| Compound | Space group | Case | Method | Remark | Result | observed |
|---|---|---|---|---|---|---|
| wurtzite indium(III) arsenide | P63mc | [0001] axis strained uniaxially by +2% | rMS-RPBEl | - | volume 29.5 Å³ per atom | unstrained InAs (F-43m): volume 27.79 Å³/atom (diffraction) |
| MoSi4C5 | R3m | - | r2SCAN meta-GGA | - | density of states within about 0.2 eV of the Fermi level 0.130 states/eV per atom | - |
| strontium plumbate (SrPbO3) | Pm-3m | - | r2SCAN meta-GGA | - | energy of formation -1.81 eV per atom | SrPbO3 (Pnma): formation enthalpy -949.4 kJ/mol, or -1.968 eV/atom (powder, 298.15 K, isoperibol solution calorimetry in 6M HCl) |
| Ga7InSe5S3 | P3m1 | at 1.5 GPa | HSE06+D3 | - | lattice constant a 3.699 Å; lattice constant c 31.30 Å; density 4.897 g/cm³; mean distance to the nearest neighbour 2.421 Å; shortest distance from S to its first shell of neighbours 2.360 Å; longest distance from S to its first shell of neighbours 2.473 Å | - |
| TaTi2Se4Te2 | P3m1 | +1% biaxial strain in the (0001) plane | rev-vdW-DF2 | - | energy relative to the unstrained cell 1.751 meV/atom; mean in-plane stress, positive in tension 1.290 GPa | - |
| Au2U | Cmmm | biaxial ε_∥ = +2%, (001) plane | SevenNet-l3i5 (machine-learned potential) | - | energy relative to the unstrained cell 11.18 meV/atom; mean in-plane stress, positive in tension 4.042 GPa | - |
| YSc2InP | P4/mmm | - | SevenNet-0 (machine-learned potential) | without LO-TO splitting | top optical phonon 459 cm⁻¹ | - |
| Pd3Mg | P63/mmc | - | r²SCAN+rVV10 | - | volume 15.1 Å³ per atom | - |